- Ga2GeSe (space group I-42d): PBEsol ΔH_f -0.27 eV per atom
- Na2BeB2O5 (space group C2/c): r2SCAN cell volume per atom 10.3 Å3/atom; vs lab value: volume 10.51 Å³/atom (293 K, diffraction)
- K4ZnP2 (space group R-3m): AFQMC on cohesion (against r²SCAN) AFQMC correction to the cohesive energy -0.05 eV per atom
- DyMgIn (space group P-62m): r2SCAN cell volume per atom 25.1 Å3/atom